* PtPdV<sub>6</sub>Si<sub>4</sub> (platinum palladium vanadium silicide) (Pm, monoclinic), -2% uniaxial strain parallel to [010]: r2SCAN mean density of states in a window of roughly ±0.4 eV centred on E<sub>F</sub> 0.688 states/eV per atom, strain energy per atom 2.172 meV per atom, stress along the uniaxial loading direction (positive for tension) -2.172 GPa
* intermetallic LiMnAu<sub>2</sub> (Fm-3m, cubic), up-up-down-down magnetic structure: r2SCAN mean density of states in a window of roughly ±0.4 eV centred on E<sub>F</sub> 0.373 states/eV per atom, max. atomic spin moment m<sub>s</sub> 4.120 Bohr magnetons
* VFe<sub>5</sub>S<sub>8</sub> (vanadium iron sulfide) (Pm, monoclinic), external pressure of 20 GPa: PBEsol mean density of states in a window of roughly ±0.4 eV centred on E<sub>F</sub> 0.594 states/eV per atom
* UPdAs<sub>2</sub> (uranium palladium arsenide) (P4/nmm, tetragonal): HSE12s mean density of states in a window of roughly ±0.4 eV centred on E<sub>F</sub> 0.411 states/eV per atom, max. atomic spin moment m<sub>s</sub> 1.891 Bohr magnetons; vs lab value: ordered moment = 1.69 μB (for U, at 8.7 K, by neutron diffraction)
* Nb<sub>3</sub>VS<sub>8</sub> (niobium vanadium sulfide) (P-6m2, hexagonal): rVV10 mean density of states in a window of roughly ±0.4 eV centred on E<sub>F</sub> 0.643 states/eV per atom, spin polarization near the Fermi level -9.59 %, G<sub>VRH</sub> 27.28 GPa, VRH-averaged elastic modulus E 69.24 GPa, elastic tensor component C<sub>11</sub> 162.7 GPa, elastic tensor component C<sub>12</sub> 55.91 GPa
* Ti2Pt2SiGe (P21/m), at 8 GPa: LDA (remark: doubtful: the average over energy may be far from the value at the Fermi level itself, and can even change the other way) mean density of states in a window of roughly ±0.4 eV centred on E<sub>F</sub> 0.440 states/eV per atom
* Hf<sub>2</sub>NbSnS<sub>8</sub> (hafnium niobium tin sulfide) (P2/m, monoclinic), -1% uniaxial strain parallel to [001]: r2SCAN mean density of states in a window of roughly ±0.4 eV centred on E<sub>F</sub> 0.266 states/eV per atom
* intermetallic Sc<sub>6</sub>IrCo<sub>5</sub> (Cmmm, orthorhombic), +3% uniaxial strain parallel to [001]: HSE12s mean density of states in a window of roughly ±0.4 eV centred on E<sub>F</sub> 0.408 states/eV per atom, spin polarization near the Fermi level -12.14 %, max. atomic spin moment m<sub>s</sub> 1.606 Bohr magnetons